Compound; Space group; System; Theory; Remark; Result; measured
Tl2Al2SSe3; P3m1, trigonal; (0001) in-plane biaxial strain of -3%; PET-OMat-S (machine-learned potential); -; "strain energy 13.99 meV per atom; mean in-plane stress σ_∥ (positive = tensile) -3.293 GPa"; -
InS; Pnnm, orthorhombic; (100)-plane biaxial strain: -3.6%, cell clamped out of plane; r2SCANh; doubtful: the result may owe much to the strain of another method's geometry; computed minimum direct energy gap 2.837 eV; unstrained InS (orthorhombic, Pnnm): smallest direct gap = 2.58 eV (single crystal, 10 K, optical absorption)
Pb5S2Se2Te; R3m, rhombohedral; -2% strain applied along the [0001] axis; MACE-MPA-0 (machine-learned potential); without LO-TO splitting; maximum zone-center phonon frequency (no LO-TO splitting) 229 cm⁻¹; -
Sn4Te2S3Se3; P3m1, trigonal; -; rVV10; -; ΔH_f -0.29 eV per atom; -
AuNi4; C2/m, monoclinic; -; HSE06; -; "density of states within about 0.2 eV of the Fermi energy 0.316 states/eV per atom; spin polarisation near the Fermi level -29.03 %; maximum local spin moment 1.145 μ_B"; -
PdTaGe; P63mc, hexagonal; -; optB86b-vdW; -; density of states within about 0.2 eV of the Fermi energy 0.688 states/eV per atom; -
fluorite-type In2Au; -; +0.8% strain applied along the [111] axis; HSE06; -; average volume per atom 23.8 A^3/atom; unstrained In2Au (Fm-3m): volume = 22.91 Å³/atom (diffraction)
YLuNi2Sb2; P-4m2; 1 + 1 superlattice; TPSSh; -; computed energy band gap 0.46 eV; -